Simulation summary

Q: What does PBEsol give for Al2 As1 P1 [C2/m] (remark: without LO-TO splitting)?
A: The highest optical phonon frequency at Γ is 455 1/cm.

Task: estimate the r2SCAN result for Ni4 Pt1 Zr1 [F4̄3m] (external pressure of 2.5 GPa) (remark: without LO-TO splitting).
Answer: highest optical phonon frequency at Γ 385 1/cm

Task: estimate the r2SCAN+D3(BJ)-ATM result for Mo1 O8 Si1 Y2 [I4̄] ((001) biaxial strain, ε_∥ = +2.4%, ε_⊥ = 0) (remark: without LO-TO splitting).
Answer: highest optical phonon frequency at Γ 874 1/cm

Task: estimate the AM05 result for wurtzite CdTe [P63mc] (+4.5% shear strain between [11-20] and [1-100]) (remark: without LO-TO splitting).
Answer: highest optical phonon frequency at Γ 143 1/cm
When unstrained CdTe (F-43m) is measured, the highest zone-centre phonon is 141 cm⁻¹ (Raman scattering).